DFT results

Within DFT (PBEsol), monoclinic zirconia (space group P2₁/c, monoclinic) (at 6 GPa) is found to have a mean atomic volume of 11 Å3/atom. Measurements on ZrO2 (P21/c) at ambient pressure find a volume of 11.73 Å³/atom (298 K, diffraction).
K2S (space group Fm-3m) was studied in DFT (PBEsol), where its arithmetic mean of the Voigt and Reuss shear moduli equals 10.14 GPa, its polycrystalline Young's modulus (Hill) equals 26.16 GPa, its C11 equals 36.74 GPa, its C12 equals 12.69 GPa and its C44 equals 9.05 GPa.
Cu1 Ru1 Ti1 W1 (space group P4mm, tetragonal) was studied in DFT-LDA, where its electronic DOS in a window of about ±0.2 eV centered on the Fermi energy equals 0.486 states/eV per atom and its mean magnitude of the group velocity on the Fermi surface equals 3.652 10⁵ m/s.
palladium (at 15 GPa) was studied in r2SCAN meta-GGA, where its electron-phonon resistivity at 300 K equals 7 μΩ-cm. As measured, Pd (Fm-3m) at ambient pressure has a resistivity of 10.5 μΩ cm (electrical conductivity).
Cd1 Mg1 Te3 Zn1 (space group P3m1, trigonal) was studied in PET-OMAD-S (machine-learned potential), where its E_f equals -0.5 eV/atom.
α-tin (at 2 GPa) was studied in DFT (PBEsol), where its bulk modulus B equals 51 GPa. As measured, Sn (Fd-3m) at ambient pressure has a bulk modulus of 42.5 GPa (semiconducting form).
Within DFT (PBEsol), C2 Hf1 Ta1 (space group R3̄m, rhombohedral) (on the lattice of TaNbC2) is found to have an electronic DOS in a window of about ±0.2 eV centered on the Fermi energy of 0.262 states/eV per atom and a mean magnitude of the group velocity on the Fermi surface of 7.726 10⁵ m/s.
Within DFT (PBEsol), Ag1 Cu1 Sn2 (space group P3̄m1, trigonal) is found to have a mean atomic volume of 20 Å3/atom.
Within DFT (PBEsol), aluminum arsenide (+1.6% biaxial strain in the (111) plane) is found to have an a-axis lattice constant of 5.730 angstrom, a mass per unit volume of 3.600 g/cm^3, a mean NN distance of 2.464 angstrom, a minimum first-shell distance around As of 2.464 angstrom, a longest As–neighbour distance in the first coordination sphere of 2.487 angstrom and a strain along the (111) plane normal of -0.851 %. In experiments on unstrained AlAs (F-43m), a = 5.662 Å. In experiments on unstrained AlAs (cubic, F-43m), the density is 3.76 g/cm³ (300 K).
zinc-blende ZnS was studied in GW (G0W0@PBE), where its calculated E_g (direct) equals 3.366 eV. Experiment gives it a band gap of 3.6 eV (β, 0 K).
calcium carbide (space group I4/mmm, tetragonal) (+1.6% biaxial strain in the (100) plane) was studied in DFT (PBEsol), where its strain energy per atom equals 3.881 meV/atom and its mean biaxial stress (tension positive) equals 2.688 GPa.
rock-salt BaSe (space group Fm-3m) (-3% uniaxial strain along [111]) was studied in LDA+SOC, where its strain energy per atom equals 3.844 meV/atom and its uniaxial normal stress (compression negative) equals -1.145 GPa.
Within PET-OMAD-S (machine-learned potential), Rb4ClF3 (space group Pm-3m) is found to have a bulk modulus B of 24 GPa.
Within DFT (PBEsol), Ag2 Cu1 In1 (space group I4̄m2, tetragonal) is found to have an electron-phonon resistivity at 300 K of 5 μΩ-cm.
Within DFT (PBEsol), Cd1 Pb1 S2 (space group P4̄m2, tetragonal) is found to have a directionally averaged hole effective mass (harmonic mean) of 0.787 mₑ.
wurtzite GeC (space group P63mc) (at 4.5 GPa) was studied in DFT (PBEsol), where its lowest Γ-point phonon frequency excluding acoustic modes (imaginary reported as negative) equals 149.2 1/cm, its average lattice thermal conductivity at 300 K equals 283.6 W/(m·K), its basal-plane (⊥ c) lattice thermal conductivity at T = 300 K equals 289.1 W/(m·K), its lattice thermal conductivity parallel to c (300 K) equals 272.7 W/(m·K) and its lattice thermal conductivity (κ_xx + κ_yy + κ_zz)/3 at 300 K with one isotope per element equals 919.3 W/(m·K).
rock-salt barium telluride was studied in DFT (PBEsol), where its electron effective mass m* equals 0.35 mₑ.
Within DFT (PBEsol), cubic barium fluoride (-3% biaxial strain in the (111) plane) (remark: without LO-TO splitting) is found to have a highest Γ-point phonon frequency of 263 1/cm. When unstrained BaF2 (fluorite, Fm-3m) is measured, the highest zone-centre phonon is 240.9 cm⁻¹ (single crystal, 300 K, Raman spectroscopy).
rock-salt zirconium nitride (space group Fm3̄m, cubic) (-0.75% biaxial strain in the (001) plane) was studied in WC, where its electronic DOS in a window of about ±0.2 eV centered on the Fermi energy equals 0.319 states/eV per atom, its mean magnitude of the group velocity on the Fermi surface equals 10.58 10⁵ m/s, its strain energy per atom equals 2.690 meV/atom and its mean biaxial stress (tension positive) equals -4.845 GPa.
body-centered cubic vanadium (+1.5% uniaxial strain along [001], other dimensions held) was studied in DFT (PBEsol), where its mean NN distance equals 2.576 angstrom, its minimum first-shell distance around V equals 2.576 angstrom and its longest V–neighbour distance in the first coordination sphere equals 2.576 angstrom.
rock-salt TaC (space group Fm-3m) was studied in PBEsol+SOC (remark: doubtful), where its electronic DOS in a window of about ±0.4 eV centered on the Fermi energy equals 0.314 states/eV per atom.
Ca1 H1 Sc1 Si1 (space group P6̄m2, hexagonal) was studied in DFT (PBEsol), where its bulk modulus B equals 59 GPa.
Within DFT (PBE), Al1 C1 O1 W1 (space group P3m1, trigonal) is found to have an E_f of -0.7 eV/atom.
Within PET-OMat-S (machine-learned potential), rock-salt SrS (space group Fm-3m) is found to have a mean atomic volume of 28 Å3/atom. When SrS (Fm-3m) is measured, the volume is 27.27 Å³/atom (diffraction).
Within DFT (PBE), rock-salt hafnium nitride (+2.4% biaxial strain in the (110) plane, other dimensions held) is found to have a calculated band gap of 0.0 eV. Measurements on unstrained HfN (Fm-3m) find a band gap of 0 eV (a metal, no gap).
rhodium dioxide (space group P4₂/mnm, tetragonal) (on the lattice of IrO2) was studied in DFT (PBEsol), where its ρ_0 × λ (∥ c) equals 11.78 10⁻¹⁶ Ω m².
Within non-SCC DFTB+LJ (tight binding), BN (space group P-6m2) (-3% biaxial strain in the (0001) plane) (remark: doubtful) is found to have a directionally averaged hole effective mass (harmonic mean) of 0.857 mₑ.
Within DFT (PBE), Au1 Pd1 Sn1 (space group I4/mmm, tetragonal) is found to have an electronic DOS in a window of about ±0.2 eV centered on the Fermi energy of 0.465 states/eV per atom, an arithmetic mean of the Voigt and Reuss shear moduli of 23.63 GPa, a polycrystalline Young's modulus (Hill) of 65.92 GPa, a C11 of 124.6 GPa, a C12 of 84.46 GPa and a C13 of 89.14 GPa.
Within DFT (PBE), As1 K4 P1 Zn1 (space group R3m, rhombohedral) is found to have an arithmetic mean of the Voigt and Reuss shear moduli of 8.07 GPa, a polycrystalline Young's modulus (Hill) of 20.78 GPa, a maximum zone-centre vibrational frequency of the computational cell of 379.3 1/cm, a mixing energy relative to K₄ZnP₂ and K₄ZnAs₂ in the R3̄m structure of 0.956 meV/atom, a Poisson's ratio from the Hill-averaged bulk and shear moduli of 0.288 and a longitudinal sound velocity v_l (polycrystalline) of 3.538 km/s.
Within SevenNet-l3i5 (machine-learned potential), Al4 Cu1 Ru1 (space group I422, tetragonal) is found to have a mean atomic volume of 16 Å3/atom.
RuGa (space group R-3m) was studied in PET-OMAD-S (machine-learned potential), where its longitudinal sound velocity v_l (polycrystalline) equals 5.537 km/s, its transverse acoustic velocity v_T in polycrystalline form equals 2.903 km/s and its Debye temperature derived from elastic moduli equals 407.6 K.
Within PW91, Mg2Si (space group Fm-3m) is found to have a mean atomic volume of 21 Å3/atom. Experiment gives it a volume of 21.34 Å³/atom (diffraction).